[DFT-PBEsol] D022 TaAl3: a-axis length = 3.834 Å, unit cell dimension c = 8.512 Å, density = 6.950 g/cc, average nearest-neighbor distance = 2.711 Å; vs experiment: a = 3.85 Å (TiAl3 type (DO22)), density 7.02 g/cm³ (298 K)
[DFT-PBEsol] Rb2SrSnIBr5 in Pmmm, at 0.5 GPa: a-axis length = 5.754 Å, b = 6.055 Å, unit cell dimension c = 11.56 Å, density = 3.727 g/cc, average nearest-neighbor distance = 3.110 Å, minimum distance from Rb to its nearest neighbors = 3.951 Å
[PBE+D3(BJ)] ordered GaTe0.5Se0.5 in No. 164, -2.4% [0001] uniaxial strain: a-axis length = 3.946 Å, unit cell dimension c = 15.87 Å, density = 5.370 g/cc, average nearest-neighbor distance = 2.511 Å, minimum distance from Se to its nearest neighbors = 2.526 Å, first-shell Se bond distance (max.) = 2.526 Å
[DFT (LDA)] Cd3S2Te in No. 156, biaxial ε∥ = -1%, (0001) plane: a-axis length = 4.185 Å, unit cell dimension c = 10.51 Å, density = 5.512 g/cc, average nearest-neighbor distance = 2.536 Å, minimum distance from Te to its nearest neighbors = 2.711 Å, first-shell Te bond distance (max.) = 2.772 Å
[r²SCAN+rVV10] SnO in No. 31, biaxial ε∥ = -1%, (010) plane: a-axis length = 3.270 Å, b = 5.779 Å, unit cell dimension c = 3.960 Å, density = 5.979 g/cc, average nearest-neighbor distance = 2.121 Å, minimum distance from Sn to its nearest neighbors = 2.121 Å; vs experiment: unstrained SnO (P4/nmm): density 6.45 g/cm³ (given as specific gravity)
[rev-vdW-DF2] BePbF4 in Pnma, at 1 GPa: a-axis length = 8.734 Å, b = 5.389 Å, unit cell dimension c = 7.083 Å, density = 5.822 g/cc, average nearest-neighbor distance = 1.689 Å, minimum distance from Pb to its nearest neighbors = 2.348 Å; vs experiment: BePbF4 (Pnma): a = 8.435, b = 5.341, c = 6.875 Å (diffraction, on the paper's own axes)
[DFT-PBE] eta-carbide Nb4Ni2C: a-axis length = 11.73 Å; vs experiment: a = 11.64 Å (powder)
[DFT-PBE] HfZrO4 in P21, +0.8% biaxial strain in the (100) plane: a-axis length = 5.135 Å, b = 5.260 Å, unit cell dimension c = 5.394 Å, density = 7.717 g/cc, average nearest-neighbor distance = 2.092 Å, minimum distance from Hf to its nearest neighbors = 2.048 Å
[DFT-PBEsol] ZnGa6SiN8 in No. 6, at 9 GPa: a-axis length = 5.426 Å, b = 3.094 Å, unit cell dimension c = 10.14 Å, density = 6.085 g/cc, average nearest-neighbor distance = 1.860 Å, minimum distance from N to its nearest neighbors = 1.704 Å
[DFT-PBEsol] ordered MgSn0.5Ge0.5O3 in No. 8, biaxial ε∥ = -1.6%, (100) plane: a-axis length = 12.98 Å, b = 3.098 Å, unit cell dimension c = 5.898 Å, density = 4.791 g/cc, average nearest-neighbor distance = 1.865 Å, minimum distance from Ge to its nearest neighbors = 1.713 Å
[DFT-PBE] α-Si3N4, biaxial ε∥ = +2%, (0001) plane: a-axis length = 7.965 Å, unit cell dimension c = 5.602 Å, density = 3.027 g/cc, average nearest-neighbor distance = 1.753 Å, minimum distance from N to its nearest neighbors = 1.744 Å, first-shell N bond distance (max.) = 1.774 Å; vs experiment: unstrained Si3N4 (α, P31c): a = 7.752 Å (X-ray diffraction), density 3.2 g/cm³ (300 K)
[DFT-PBEsol] Pb2WO5 in C2/m: a-axis length = 14.17 Å, b = 5.812 Å, unit cell dimension c = 7.338 Å, density = 8.086 g/cc, average nearest-neighbor distance = 1.986 Å, lattice parameter β (conventional cell) = 112.7 deg; vs experiment: a = 14.213, b = 5.801, c = 7.348 Å (single crystal, 297 K, single-crystal X-ray diffraction, on the paper's own axes)
[DFT-PBEsol] ordered W0.5Mo0.5O3 in No. 191: a-axis length = 7.393 Å, unit cell dimension c = 7.599 Å, density = 5.204 g/cc, average nearest-neighbor distance = 1.900 Å
[PBE+D3(BJ)] AlB3N3As in No. 25: a-axis length = 2.728 Å, b = 6.276 Å, unit cell dimension c = 6.188 Å, density = 2.764 g/cc, average nearest-neighbor distance = 1.490 Å
[PBE+D3(BJ)] Al4Te2SeS in P3m1, at 2 GPa: a-axis length = 3.812 Å, unit cell dimension c = 15.93 Å, density = 3.927 g/cc, average nearest-neighbor distance = 2.494 Å, minimum distance from Te to its nearest neighbors = 2.602 Å, first-shell Te bond distance (max.) = 2.603 Å
[DFT-PBEsol] Rb2Pd3Se4 in No. 70, +2% [010] uniaxial strain: a-axis length = 6.282 Å, b = 11.30 Å, unit cell dimension c = 26.89 Å, density = 5.609 g/cc, average nearest-neighbor distance = 2.709 Å, minimum distance from Rb to its nearest neighbors = 3.606 Å; vs experiment: Rb2Pd3Se4 (Fddd): a = 11.076 Å (Guinier X-ray powder diffraction, on the paper's own axes)